Calculated properties

Q: What does PW91 give for Ni3Au2Ag3Sn4 (P2/m)?
A: The calculated electronic band gap is 0.00 eV.

Task: estimate the PBE+D3 result for BiF5 (I4/m).
Answer: calculated electronic band gap 1.87 eV

Task: estimate the PBE0@PBE result for WSSe (Pm).
Answer: calculated electronic band gap 1.90 eV
As measured, WSSe (P3m1) has an optical gap of 1.9 eV (film, 1 layer, 0 K, photoluminescence).

Q: What does HSE06 give for OsSbS(001) (P21/c) (5.8 Å thick film)?
A: The calculated electronic band gap is 0.00 eV.
In experiments on bulk OsSbS (P21/c), the band gap is 1.2 eV (powder, 300 K, handbook value).

Task: estimate the r²SCAN+D3(BJ) result for ordered Ge1.5Si1.5N4 (P-6).
Answer: calculated electronic band gap 3.87 eV

Q: What does PBEsol give for FeCo2NiB2(110) (Fmm2) (7.2 Å thick film)?
A: The calculated electronic band gap is 0.00 eV.

Task: estimate the HSE06 result for zinc aluminate spinel (Fd-3m).
Answer: calculated electronic band gap 5.94 eV

Q: What does r2SCAN give for GaAlO3 (Cc)?
A: The calculated electronic band gap is 4.05 eV.
When GaAlO3 (alloy, R-3c) is measured, the band gap is 6.45 eV (film, XPS energy-loss onset).

Q: What does PBE0@PBE give for the (010) surface of Ga5P2As2Sb (Cm) (4.0 Å film)?
A: The calculated electronic band gap is 2.92 eV.

Task: estimate the PBE+D3(BJ) result for a sheet of WMoS2Te2 (Cm) (3 layers thick).
Answer: calculated electronic band gap 0.00 eV

Task: estimate the r2SCAN result for Si2CGe(110) (I-42d) (5.3 Å thick film).
Answer: calculated electronic band gap 0.00 eV

Q: What does HSE06@PBE give for InBGa4Al6Sb12 (Cm)?
A: The calculated electronic band gap is 1.35 eV.